Computed values

## triclinic AsCdP3Sn2Zn in No. 1
r²SCAN results
enthalpy of formation: -0.22 eV per atom

## monoclinic AgGaSTe in No. 9
MACE-MPA-0+D3(BJ) (machine-learned potential) results
remark: without LO-TO splitting
ω_max(Γ): 318 cm⁻¹

## rhombohedral ordered SrTe0.25Se0.75 in No. 166
SevenNet-l3i5 (machine-learned potential) results
elastic constant C44: 25.13 GPa
Voigt-Reuss-Hill Poisson ratio ν_VRH: 0.284
longitudinal wave velocity of the polycrystalline aggregate: 3.730 km/s
isotropic aggregate VS: 2.048 km/s
elastic-constant Debye temperature TD: 212.2 K

## monoclinic ordered ZnS0.5Te0.5 in No. 5
GGA-PBEsol results
remark: doubtful
orientationally averaged electronic relative permittivity εr,∞: 7.790
n∞ (orientational average): 2.791

## orthorhombic SbSc2Zn in No. 38, on the lattice of Y2ZnSb
GGA-PBEsol results
density of states N(E) averaged over approximately EF ± 0.2 eV: 0.876 states/eV per atom
mean magnitude of the group velocity on the Fermi surface: 2.825 10⁵ m/s
polarization-averaged intraband plasma energy: 2.861 eV
direction-averaged resistivity scaling figure of merit (ρ0λ): 18.82 10⁻¹⁶ Ω m²

## tetragonal Ag2GaInTe4 in No. 82, at 2 GPa
r²SCAN results
atomic volume: 31.1 Å³ per atom

## Li3YP2 in P-3m1
HSE results
calculated smallest direct gap: 1.866 eV

## tetragonal Au3PdSc2 in No. 99
MACE-MPA-0 (machine-learned potential) results
lowest zone-centre optic mode frequency (negative when imaginary): 65.06 cm⁻¹

## rhombohedral AlBi3Te6 in No. 160
LDA results
remark: doubtful: it includes the strain energy of another functional's geometry
enthalpy of formation: -0.21 eV per atom

## monoclinic CoNiV10 in No. 12
LDA results
remark: doubtful: it includes the strain energy of another functional's geometry
enthalpy of formation: -0.08 eV per atom

## cubic O3PbSi in No. 221, -4.5% biaxial strain in the (001) plane, other dimensions held
rMS-RPBEl results
total energy per atom referenced to zero strain: 70.95 meV atom⁻¹
mean in-plane stress (negative in compression): -26.86 GPa

## tetragonal AsPd2SiSr in No. 107
HSE results
density of states N(E) averaged over approximately EF ± 0.2 eV: 0.344 states/eV per atom
GH: 47.49 GPa
aggregate Young's modulus Y (VRH): 123.0 GPa
elastic constant C11: 170.6 GPa
elastic constant C12: 46.99 GPa
elastic constant C13: 76.09 GPa

## trigonal BiCu2O4Y in No. 164, 1 + 1 superlattice
GGA-PBEsol results
atomic volume: 16.0 Å³ per atom

## Fe7Ga in I4/mmm, +3% biaxial strain in the (110) plane
MACE-MPA-0 (machine-learned potential) results
lowest zone-centre optic mode frequency (negative when imaginary): 140.4 cm⁻¹

## trigonal Se2Te2VW in No. 156
LDA+SOC results
density of states N(E) averaged over approximately EF ± 0.2 eV: 0.420 states/eV per atom
maximum local spin moment: 0.676 Bohr magnetons
largest magnitude of the atomic orbital moment μL: 0.001 Bohr magnetons

## orthorhombic Ba2PdSr3 in No. 71, -2.4% biaxial strain in the (001) plane, other dimensions held
HSE results
density of states N(E) averaged over approximately EF ± 0.2 eV: 0.748 states/eV per atom
total energy per atom referenced to zero strain: 6.839 meV atom⁻¹
mean in-plane stress (negative in compression): -0.923 GPa

## In2P2S2Te3Se3 in P1
LDA results
remark: doubtful: it includes the strain energy of another functional's geometry
ΔH_mix relative to InPSSe3 (P1) and InPSTe3 (P1): 12.78 meV atom⁻¹

## trigonal As4CaMg5 in No. 164, -1.5% biaxial strain in the (10-10) plane
optB88-vdW results
calculated energy gap: 1.03 eV

## rhombohedral Al2CuNiPt2 in No. 160
r²SCAN results
enthalpy of formation: -0.44 eV per atom

## Sc2Rh3In2 in R-3m
LDA results
density of states N(E) averaged over approximately EF ± 0.2 eV: 0.501 states/eV per atom

## rock-salt OZn
r²SCAN results
atomic volume: 9.7 Å³ per atom
measured: OZn (P63mc): volume = 11.90 Å³/atom (293 K, diffraction)

## trigonal BaIrO6Sn in No. 149, on the lattice of BaIrGeO6
PBEsol+SOC results
magnetic moment: 0.21 μB/atom

## tetragonal Ba2OP2Pb2 in No. 139
HSE results
atomic volume: 28.0 Å³ per atom

## tetragonal AuCuPdTi in No. 119
WC results
magnetic moment: 0.07 μB/atom